DFT results

Sr<sub>2</sub>SBr<sub>2</sub> [P-3m1] by G0W0 with spin-orbit coupling => calculated E<sub>gap</sub> 5.80 eV
ordered Mg<sub>0.25</sub>Cd<sub>0.5</sub>Zn<sub>0.25</sub>Te<sub>0.9375</sub>Se<sub>0.0625</sub> [P1] by HSEsol => calculated E<sub>gap</sub> 2.01 eV
half-Heusler ZrNiSn by HSE => calculated E<sub>gap</sub> 0.58 eV [experiment: band gap 0.45 eV (half-Heusler, single crystal, optical reflectivity with Kramers-Kronig analysis)]
strontium magnesium zinc telluride (SrMg<sub>3</sub>Zn<sub>12</sub>Te<sub>16</sub>) [I-4m2] by HSEsol => calculated E<sub>gap</sub> 2.20 eV
AlB2-type WB<sub>2</sub> by r²SCAN => calculated E<sub>gap</sub> 0.00 eV [experiment: WB2 (P63/mmc): band gap 0 eV (metallic, no gap)]
barium magnesium gallium nitride (BaMg<sub>2</sub>Ga<sub>2</sub>N<sub>4</sub>) [Cm] by HSE => calculated E<sub>gap</sub> 3.15 eV
La<sub>4</sub>N<sub>2</sub>Se<sub>3</sub> [C2/c] by HSE => calculated E<sub>gap</sub> 2.38 eV
MgSiO3 post-perovskite [Cmcm] by HSE => calculated E<sub>gap</sub> 7.06 eV [experiment: MgSiO3 (enstatite, Pbca): band gap 8.8 eV (300 K, normal-incidence specular reflectance)]
ordered MoTe<sub>0.5</sub>Se<sub>1.5</sub> [P3m1] by HSE06+D3 => calculated E<sub>gap</sub> 0.93 eV [experiment: MoTe0.5Se1.5 (alloy, P63/mmc): optical gap 1.42 eV (1 layer, photoluminescence peak)]
calcium iridium oxide (CaIr<sub>2</sub>O<sub>6</sub>) [P-31m] by HSE => calculated E<sub>gap</sub> 1.46 eV
Sc2TeSe2 [Immm] by HSE => calculated E<sub>gap</sub> 1.33 eV
Cu<sub>8</sub>GeSe<sub>6</sub> [Pmn2<sub>1</sub>] by HSE => calculated E<sub>gap</sub> 1.08 eV
ordered In<sub>0.5</sub>Ga<sub>0.5</sub>N [I-42d] by G0W0 with spin-orbit coupling => calculated E<sub>gap</sub> 1.49 eV [experiment: In0.5Ga0.5N (alloy, wurtzite, P63mc): band gap 1.75 eV (film, 295 K, optical absorption)]
zinc palladium hafnium fluoride (Zn<sub>7</sub>PdHf<sub>8</sub>F<sub>48</sub>) [R-3] by PBE0 => calculated E<sub>gap</sub> 5.41 eV
Cs3InAs2 [Ibam] by HSE06 with spin-orbit coupling => calculated E<sub>gap</sub> 1.16 eV
Bi8MnSb3S16Br4 [P-1] by r2SCAN+rVV10 => calculated E<sub>gap</sub> 0.00 eV
ScInN2 [Pna21] by HSE => calculated E<sub>gap</sub> 3.10 eV
bismuth cadmium titanium oxide (Bi<sub>2</sub>CdTiO<sub>6</sub>) [R3] by HSE => calculated E<sub>gap</sub> 3.94 eV
rhodium oxide (Rh<sub>2</sub>O<sub>3</sub>) [R-3c] by DD-RSH-CAM with spin-orbit coupling => calculated E<sub>gap</sub> 2.59 eV [experiment: band gap 1.4 eV (I)]
yttrium niobium oxide (Y<sub>3</sub>NbO<sub>7</sub>) [C222<sub>1</sub>] by HSE => calculated E<sub>gap</sub> 4.52 eV
B<sub>2</sub>CS [I-42d] by GW (G0W0 from r2SCAN) => calculated E<sub>gap</sub> 2.50 eV
cristobalite-like GeSe2 [I-42d] by HSE => calculated E<sub>gap</sub> 2.37 eV [experiment: GeSe2 (amorphous): optical gap 2.25 eV]
C2O3F2 [P212121] by HSE => calculated E<sub>gap</sub> 7.40 eV
CdAlSbTe [Pmn2<sub>1</sub>] by DD-r2SCANH with spin-orbit coupling => calculated E<sub>gap</sub> 1.78 eV
lithium tin bromide (LiSnBr<sub>3</sub>) [R3c] by evGW0 => calculated E<sub>gap</sub> 4.82 eV
barium tin oxide (Ba<sub>3</sub>SnO<sub>5</sub>) [I4/mcm] by HSE => calculated E<sub>gap</sub> 2.97 eV
yttrium copper oxide (YCuO<sub>3</sub>) [Pnma] by r²SCAN => calculated E<sub>gap</sub> 0.47 eV
ordered Mg<sub>0.25</sub>Cd<sub>0.75</sub>S [Pmn2<sub>1</sub>] by HSE => calculated E<sub>gap</sub> 2.79 eV
silver cadmium aluminum selenide (AgCd<sub>2</sub>AlSe<sub>4</sub>) [I-42m] by HSE => calculated E<sub>gap</sub> 1.86 eV
Mg3FeO4 [Pm-3m] by r2SCAN+U => calculated E<sub>gap</sub> 2.75 eV
barium rhenium nitride (Ba<sub>3</sub>ReN<sub>3</sub>) [P6<sub>3</sub>/m] by r²SCAN => calculated E<sub>gap</sub> 0.00 eV
GaAl4Sb5 [R3m] by HSE06 with spin-orbit coupling => calculated E<sub>gap</sub> 1.14 eV [experiment: Al0.8Ga0.2Sb (alloy, F-43m): band gap 1.49 eV (300 K, cast ingot, p-type 8.6e17 to 2.8e18 cm-3, optical)]